First-principles data

Q: What does DFT-HSE06 give for the (010) surface of Y6BS5 in C2/m (11.6 Å film)?
A: The electronic density of states near the Fermi level (within about 0.2 eV) is 0.393 states/eV per atom.

Q: What does DFT-HSE06 give for orthorhombic RbLiZnTeS in C2221?
A: The calculated band gap is 2.93 eV.

Task: estimate the DFT-HSE06 result for an As dopant on an O site (2-fold site) in wolframite-type InVO4 in P2/c (1 in 16).
Answer: a 4.878 angstrom, lattice parameter b 6.186 angstrom, c lattice constant 5.001 angstrom, mean distance between the dopant and the closest atom 1.840 angstrom and relative variation of the volume per atom 13.12 %

Q: What does PBEsol+D3 give for a (110) slab of tetragonal sodium silver carbide (NaAgC2) in P4/mmm (7.9 Å film) (remark: doubtful: it includes the strain energy of another functional's geometry)?
A: The surface formation energy is 0.41 J/m^2.

Task: estimate the DFT-r2SCAN result for a (100) slab of tetragonal uranium manganese phosphide (UMn4P2) in P42/mnm (3.5 Å film) (remark: doubtful).
Answer: surface formation energy 1.33 J/m^2

Q: What does SCAN+rVV10 give for trigonal barium rhodium bismuth oxide (BaRhBiO6) in P312?
A: The maximum local spin moment is 1.033 Bohr magnetons.

Task: estimate the DFT (LDA) result for a (001) surface slab of intermetallic Ta2Rh2In (about 8 Å thick (on the ordered crystal's own axes), with V for the outermost Ta).
Answer: magnetic moment 0.84 μ_B/atom

Task: estimate the DFT-HSE06 result for hexagonal intermetallic La2RuIr3 in P63/mmc.
Answer: electronic density of states near the Fermi level (within about 0.4 eV) 0.550 states/eV per atom

Q: What does optB88-vdW give for neutral Ca on the Tl site in inverse perovskite Ca3TlN (40-atom cell, from the pure elements) (remark: doubtful: it includes the strain energy of another functional's geometry)?
A: The E_f is 1.63 eV.

Task: estimate the rVV10 result for a W dopant on a Se site in beta-InSe in P63/mmc (1 in 16).
Answer: M_tot per cell 2 Bohr magnetons and maximum local spin moment 1.183 Bohr magnetons

Task: estimate the DFT-HSE06 result for monoclinic barium strontium tin sulfide (BaSrSnS4) in P21/m.
Answer: ΔEf -1.54 eV per atom

Q: What does DFT-HSE06 give for the (100) surface of Ag2GeS3 in Imm2 (3.8 Å film)?
A: The surface formation energy is 0.16 J/m^2.

Measurements on HfCuGe2 (P4/nmm) find a band gap of 0 eV (a metal, no gap).
Q: What does DFT (LDA) give for HfCuGe2 in P4/nmm?
A: The calculated band gap is 0.00 eV.

Task: estimate the DFT-HSE06 result for the (101) surface of ScCuOS in P4/nmm (6.6 Å film).
Answer: valence band maximum below the vacuum level 4.91 eV

Task: estimate the r2SCAN+SOC result for an orthorhombic Ta2InSe2S2(100) slab in Imm2 (5.1 Å film) (remark: doubtful).
Answer: E_vac − EF 4.48 eV

Task: estimate the DFT-PBEsol result for the (11-20) surface of TaNiGa in P-6m2 (8.2 Å film).
Answer: E_vac − EF 4.78 eV

Q: What does rev-vdW-DF2 give for a neutral Se vacancy in hexagonal NbMoS2Se2 in P-6m2 (24-atom cell)?
A: The electronic density of states near the Fermi level (within about 0.4 eV) is 0.519 states/eV per atom.

Q: What does DFT-HSE06 give for neutral Al on the Co site in tetragonal intermetallic CoNi2AgAl4 in P4/mmm (32-atom cell, from the pure elements) (remark: doubtful: it includes the strain energy of another functional's geometry)?
A: The E_f is 2.76 eV.

Q: What does DFT-PBEsol give for a tetragonal intermetallic CoPd2Al3(110) slab in P4/mmm (6.2 Å film)?
A: The ⟨dNN⟩ is 2.513 angstrom, the z_max − z_min of the slab's atomic positions is 4.249 angstrom and the minimum distance between any two atoms is 2.371 angstrom.

Q: What does DFT-r2SCAN give for a neutral Zn vacancy (next to 4 Te) in orthorhombic CdZn3Se2Te2 in Pmm2 (32-atom cell, from the pure elements)?
A: The E_f is 2.58 eV.

Task: estimate the DFT-PBEsol result for a (100) surface slab of intermetallic Au2Ag3 (about 10 Å thick, with Cu for the outermost Ag) (remark: doubtful).
Answer: electronic density of states near the Fermi level (within about 0.2 eV) 0.281 states/eV per atom

Task: estimate the DFT-PBEsol result for a tetragonal intermetallic Pd5CuIn4(110) slab in P4/mmm (9.1 Å film) (remark: doubtful).
Answer: electronic density of states near the Fermi level (within about 0.2 eV) 0.468 states/eV per atom

Task: estimate the DFT-PBEsol result for a Ga dopant on a Fe site in orthorhombic hafnium iron nitride (Hf3FeN) in Cmcm (1 in 6).
Answer: electronic density of states near the Fermi level (within about 0.4 eV) 0.652 states/eV per atom

Task: estimate the DFT-PBEsol result for monoclinic potassium cadmium chloride (K2CdCl4) in C2/m.
Answer: calculated band gap 3.57 eV